Formula & Symmetry & System & Method & Remark & Theoretical smallest direct gap [eV] & lab value \\
\hline
zinc blende ZnS & #216 & under +4.5% shear between [110] and [001] & AK13 & - & 3.582 & unstrained ZnS (zincblende, F-43m): band gap 3.7 eV (300 K) \\
rhombohedral Ba$_2$STe & #160 & - & DD-RSH-CAM & - & 3.142 & - \\
tetragonal Zn$_3$MgSe$_4$ & #115 & in the MgZn$_3$S$_4$ lattice & AM05 & - & 2.144 & - \\
monoclinic CdZn$_{2}$PBr$_{3}$ & Pm, #6 & - & GW (G0W0 from r²SCAN) & - & 3.077 & - \\
trigonal Y$_2$O$_2$Se & #164 & (0001) biaxial strain, ε = +2.4% & DFT (LDA) & - & 2.449 & - \\
rhombohedral BiRbSeTe & #160 & - & mBEEF & - & 1.634 & - \\
weberite-type TaLa$_3$O$_7$ & - & - & rev-vdW-DF2 & - & 3.679 & band gap 4.6 eV (orthorhombic weberite) \\
herzenbergite (SnS) & - & (010) biaxial strain, ε = -3.6% & hybrid DFT (HSE06) & - & 1.450 & unstrained SnS (orthorhombic layered Pmcn, Pnma): smallest direct gap 1.29 eV (300 K, polarised photoluminescence) \\
monoclinic Li$_2$KCs$_3$P$_2$ & #6 & under +3.38% shear between [001] and [010] & hybrid DFT (HSE06) & - & 1.648 & - \\
tetragonal PbSe & #139 & under 2 GPa pressure & r²SCAN+rVV10 & - & 1.165 & PbSe (rocksalt, Fm-3m) at ambient pressure: smallest direct gap 0.29 eV (300 K) \\
AgBS2 & I-42d & - & PBEsol+D3(BJ) & - & 2.119 & - \\
Na2HgSiSe4 & I-42m & - & TASK & - & 2.571 & - \\
monoclinic In$_2$TeS$_4$ & #12 & - & RS-DDH+SOC & - & 2.102 & - \\
monoclinic Sc$_2$HgSe$_2$Te$_2$ & #5 & (001) biaxial strain, ε = +1.5% & r²SCAN0 & - & 2.962 & - \\
monoclinic CsNO$_2$ & #5 & - & hybrid DFT (HSE06) & - & 4.671 & - \\
ferroelectric orthorhombic HfO$_2$ & - & - & evGW0@r²SCAN & - & 6.675 & HfO2 (monoclinic, P21/c): smallest direct gap 5.61 eV (powder, 300 K, diffuse reflectance) \\
trigonal CdLiNaO$_2$ & #156 & (11-20) biaxial strain, ε = -1.5% & r²SCAN+D4 & - & 1.526 & - \\
orthorhombic ZrGeO$_4$ & #65 & (010) biaxial strain, ε = +1.6% & DD-r²SCANH & - & 3.564 & - \\
monoclinic PbK$_2$I$_4$ & #12 & - & hybrid DFT (HSE06) & - & 3.349 & - \\
rhombohedral Al$_3$GaN$_4$ & #166 & +0.75% [1-100] uniaxial strain & r²SCAN+D3(BJ) & - & 4.552 & Al0.75Ga0.25N (alloy, wurtzite, P63mc): band gap 5.25 eV (film, 300 K, deep-UV photoluminescence) \\
tetragonal Al$_2$Sr$_3$O$_6$ & #139 & under 6 GPa pressure & PBEsol0 & - & 4.507 & Al2Sr3O6 (Pa-3) at ambient pressure: band gap 6.3 eV \\
cubic LuBa$_2$PO$_6$ & #225 & - & DFT (LDA) & - & 4.665 & - \\
Sn3GeO8 & P-4m2 & - & HISS+SOC & - & 4.587 & - \\
rhombohedral CdCN$_2$ & #166 & - & hybrid DFT (HSE06) & - & 3.675 & - \\
tetragonal CdZnMg$_2$Se$_4$ & #82 & - & DSH & - & 3.367 & - \\
rhombohedral CoAuS$_2$ & #166 & - & TASK & - & 1.355 & - \\
cubic Ba$_4$Te$_3$O & #221 & - & GW (G0W0 from HSE06) & - & 1.726 & - \\
cubic ZrCaO$_3$ & - & - & r²SCAN50 & - & 8.914 & - \\
tetragonal Li$_2$GeMoN$_4$ & #82 & - & DD-r²SCANH & - & 3.358 & - \\
Ca3NSb & Pm-3m & at 3 GPa & GW (G0W0 from PBE) & - & 0.877 & - \\
rhombohedral NbLiSO$_6$ & #146 & - & DFT (r2SCAN) & doubtful: two programs disagree under PBEsol & 3.054 & - \\
tetragonal VNa$_2$KO$_4$ & #121 & under 2.5 GPa pressure & DD-PBE0 & - & 7.644 & - \\